Calculated properties

HSE06 gives ilmenite sodium antimonate a calculated band gap of 4.24 eV. In experiments on it, the band gap is 3.6 eV (ilmenite).

revTPSS gives HfAlC2 (P4/mmm) a calculated band gap of 0.00 eV.

r2SCAN0 gives Hf₂TiS₃Se₃ (P3m1) ((0001)-plane biaxial strain: +2.4%) a calculated band gap of 1.75 eV.

RPBE predicts that MnFeTe₂ (P3̄m1) has a calculated band gap of 0.00 eV.

LDA gives AlB₃N₄ (Imm2) (pressurized to 4.5 GPa) a calculated band gap of 2.88 eV.

r2SCAN gives NaCl-type rubidium iodide (pressurized to 3 GPa) a calculated band gap of 4.89 eV. In the lab, RbI (rocksalt, Fm-3m) at ambient pressure shows a band gap of 6.1 eV.

vdW-DF-C09 gives Ga4N (Pm-3m) a calculated band gap of 0.00 eV.

LDA (VWN) gives PbSiP₂ (P3m1) ((0001)-plane biaxial strain: -1.6%) a calculated band gap of 0.00 eV.

HSE06@PBE predicts that PbZnSSe (P3m1) has a calculated band gap of 1.65 eV.

HSE06@PBE predicts that GaAlO₃ (Cm) ((001)-plane biaxial strain: +0.5%) has a calculated band gap of 4.70 eV. When GaAlO3 (alloy, R-3c) is measured, the band gap is 6.45 eV (film, XPS energy-loss onset).

revPBE predicts that Hg₃SSeTe (P3m1) has a calculated band gap of 0.00 eV.

PBE0 gives Zr2TiSiO8 (Cmm2) a calculated band gap of 4.49 eV.

PBE predicts that double perovskite cesium silver antimony chloride (Fm3̄m) (-3% uniaxial deformation along [001], cell otherwise fixed) has a calculated band gap of 1.19 eV.

LAK gives V₃Se₄ (C2/m) (alternating spin-up and spin-down (010) planes) a calculated band gap of 0.00 eV.

LAK gives Cd₄AsPCl₂ (P1) a calculated band gap of 0.81 eV.

WC predicts that ordered Ba₀.₅Sr₀.₅Hf₀.₅Ti₀.₅O₃ (Pmmm) has a calculated band gap of 2.32 eV.

HSEsol gives hexagonal boron nitride (uniaxial strain ∥ [11̄00]: -1.6%) (remark: doubtful: the cell may not be fully relaxed) a calculated band gap of 4.82 eV. In experiments on unstrained BN (hexagonal, P63/mmc), the band gap is 6.4 eV (approximate).

revPBE gives TaNb₅N₆ (P6̄2m) ((0001)-plane biaxial strain: -0.8%) a calculated band gap of 0.00 eV.

PBE predicts that lanthanum lutetium oxide (P3m1) has a calculated band gap of 4.22 eV. As measured, LaLuO3 (perovskite, Pnma) has an optical gap of 5.6 eV.

r2SCAN gives L10 PtZn ((001)-plane biaxial strain: +1%) a calculated band gap of 0.00 eV.

r2SCAN gives a 2D form of Cd₂FeO₆ a calculated band gap of 0.00 eV.

PBE gives CaCu3Ru4O12 (Im-3) a calculated band gap of 0.00 eV.

PBE gives Mg2Pb2SeTe3 (Fmm2) (on the lattice of Mg2Cd2SeTe3) (remark: doubtful: the gap is so narrow that the bands may be crossed or inverted) a calculated band gap of 0.12 eV.

SCAN gives NiCu₃As₂ (P4̄m2) (at the lattice parameters of PtCu₃As₂) a calculated band gap of 0.00 eV.